{"compound": "Fe₇Tc(AsO₄)₈", "space_group": "Pm, monoclinic", "method": "r²SCAN+U", "remark": "the magnetic order is undecided", "maximum on-site magnetic moment [μ_B]": 3.97, "spontaneous magnetization [T]": 0.02, "E(lowest non-FM order) − E(FM) [meV per magnetic atom]": -48}
{"compound": "Sc₄In₃Ga", "space_group": "P4/mmm, tetragonal", "method": "r2SCAN", "remark": "the magnetic order is undecided", "maximum on-site magnetic moment [μ_B]": 0.41, "spontaneous magnetization [T]": 0.00, "magnitude of the spin polarization at the Fermi level [%]": 0.00, "E(lowest non-FM order) − E(FM) [meV per magnetic atom]": -4}
{"compound": "Fe₁₁Si₅", "space_group": "I4/mmm, tetragonal", "method": "r2SCAN", "remark": "the magnetic order is undecided", "maximum on-site magnetic moment [μ_B]": 2.82, "spontaneous magnetization [T]": 1.09, "magnitude of the spin polarization at the Fermi level [%]": 43, "E(lowest non-FM order) − E(FM) [meV per magnetic atom]": 12}
{"compound": "Co₅Al₆", "space_group": "Immm, orthorhombic", "method": "r2SCAN", "remark": "the magnetic order is undecided", "maximum on-site magnetic moment [μ_B]": 0.52, "spontaneous magnetization [T]": 0.00, "magnitude of the spin polarization at the Fermi level [%]": 0.00, "E(lowest non-FM order) − E(FM) [meV per magnetic atom]": -4}
{"compound": "MnFeSi₂", "space_group": "P2₁, monoclinic", "method": "r2SCAN", "maximum on-site magnetic moment [μ_B]": 1.99, "spontaneous magnetization [T]": 0.81, "magnitude of the spin polarization at the Fermi level [%]": 68}
{"compound": "MnGe₃S₈F₄₈", "space_group": "C2/m, monoclinic", "method": "r²SCAN+rVV10", "remark": "the magnetic order is undecided", "maximum on-site magnetic moment [μ_B]": 2.44, "spontaneous magnetization [T]": 0.04, "E(lowest non-FM order) − E(FM) [meV per magnetic atom]": 0.0}
{"compound": "ErFeB", "space_group": "P4/nmm", "method": "r²SCAN+rVV10", "remark": "4f moments left out; the magnetic order is undecided", "maximum on-site magnetic moment [μ_B]": 1.76, "spontaneous magnetization [T]": 0.00, "magnitude of the spin polarization at the Fermi level [%]": 0.00, "E(lowest non-FM order) − E(FM) [meV per magnetic atom]": -1}
{"compound": "FeV₂S₄", "space_group": "C2/m, monoclinic", "method": "r2SCAN", "maximum on-site magnetic moment [μ_B]": 3.34, "spontaneous magnetization [T]": 0.00, "magnitude of the spin polarization at the Fermi level [%]": 100, "E(lowest non-FM order) − E(FM) [meV per magnetic atom]": -53}
{"compound": "cuspidine-type Gd₄Ga₂O₉", "method": "HSE06", "remark": "the magnetic order is undecided", "maximum on-site magnetic moment [μ_B]": 6.87, "spontaneous magnetization [T]": 0.00, "E(lowest non-FM order) − E(FM) [meV per magnetic atom]": -2}
{"compound": "Mg₈MnSc₁₅O₃₂", "space_group": "C2/m, monoclinic", "method": "PBE0", "remark": "the magnetic order is undecided", "maximum on-site magnetic moment [μ_B]": 3.38, "spontaneous magnetization [T]": 0.07}
{"compound": "Mn₂VGa", "space_group": "Fm-3m, cubic", "method": "r2SCAN", "maximum on-site magnetic moment [μ_B]": 3.38, "spontaneous magnetization [T]": 0.93, "magnitude of the spin polarization at the Fermi level [%]": 5, "lab value": "ordered moment -1.28 μB (for Mn, 295 K, neutron diffraction at room temperature), saturation moment per atom 0.415 μB (L2_1)"}
{"compound": "Co2(HPO2S)(HPO3)·2H2O", "space_group": "Pca21", "method": "r²SCAN+rVV10", "maximum on-site magnetic moment [μ_B]": 2.59, "spontaneous magnetization [T]": 0.00, "E(lowest non-FM order) − E(FM) [meV per magnetic atom]": -2}
{"compound": "Mn₂Pd₅In", "space_group": "Pbam, orthorhombic", "method": "r2SCAN", "maximum on-site magnetic moment [μ_B]": 4.20, "spontaneous magnetization [T]": 0.88, "magnitude of the spin polarization at the Fermi level [%]": 53, "E(lowest non-FM order) − E(FM) [meV per magnetic atom]": 18}
{"compound": "Sr₈YMn₁₅Sb₁₆", "space_group": "Cm, monoclinic", "method": "r²SCAN+rVV10", "remark": "the magnetic order is undecided", "maximum on-site magnetic moment [μ_B]": 4.29, "spontaneous magnetization [T]": 0.05, "magnitude of the spin polarization at the Fermi level [%]": 44, "E(lowest non-FM order) − E(FM) [meV per magnetic atom]": -192}
{"compound": "V₅Cr", "space_group": "Cmmm, orthorhombic", "method": "r2SCAN", "maximum on-site magnetic moment [μ_B]": 1.15, "spontaneous magnetization [T]": 0.18, "magnitude of the spin polarization at the Fermi level [%]": 3, "E(lowest non-FM order) − E(FM) [meV per magnetic atom]": -14}
{"compound": "Fe5Ni6Ge", "space_group": "P4/mmm", "method": "r2SCAN", "maximum on-site magnetic moment [μ_B]": 3.00, "spontaneous magnetization [T]": 1.54, "magnitude of the spin polarization at the Fermi level [%]": 59, "E(lowest non-FM order) − E(FM) [meV per magnetic atom]": 29}